Calculated properties

## ordered Ga0.5Al0.5N (P-4m2, tetragonal), pressurized to 10 GPa
PBEsol results
lowest optical phonon at the zone centre (negative if imaginary): 162.0 cm⁻¹
mean lattice thermal conductivity at 300 K: 130.8 W/(m K)
lattice thermal conductivity across the c axis at 300 K: 151.5 W/(m K)
lattice thermal conductivity along the c axis at 300 K: 89.50 W/(m K)
mean lattice thermal conductivity at 300 K with a single isotope of each element: 141.5 W/(m K)

## MnO (Cmc21, orthorhombic), biaxial ε∥ = -1%, (001) plane
HSE06 results
volume: 13 Å³ per atom
measured: unstrained MnO (Fm-3m): volume 10.99 Å³/atom (diffraction)

## F (R-3m, rhombohedral), pressurized to 1.5 GPa
HSE06+D3 results
remark: without LO-TO splitting
highest zone-center phonon: 1105 cm⁻¹

## Rh2As (Fm-3m)
RPA@r2SCAN results
formation energy: -0.5 eV per atom